Computed values

hybrid DFT (HSE06) gives PdAu2Zn in I-4m2 a volume per atom of 16.0 Å^3/atom. MN15 gives Ta2PbBa3O9 in P-3m1 a volume per atom of 15.6 Å^3/atom. PET-OMat-S (machine-learned potential) predicts that AlNiCo2 in P4/mmm (under uniaxial strain of -3% in the [110] direction) has a volume per atom of 11.2 Å^3/atom. PET-OMAD-S (machine-learned potential) gives Au2ScCdSi2 in P-6m2 a volume per atom of 17.6 Å^3/atom. vdW-DF2 predicts that hexagonal magnesium boron nitride has a volume per atom of 12.8 Å^3/atom. Measurements on it find a volume of 12.46 Å³/atom (diffraction). DFT (PBEsol) predicts that Ba2ZrS2Se2 in I4/mmm has a volume per atom of 28.2 Å^3/atom. DFT (PBEsol) gives Al2BAs3 in Imm2 a volume per atom of 19.5 Å^3/atom. r2SCAN+SOC predicts that CaLaCu2As2 in P-3m1 has a volume per atom of 20.7 Å^3/atom.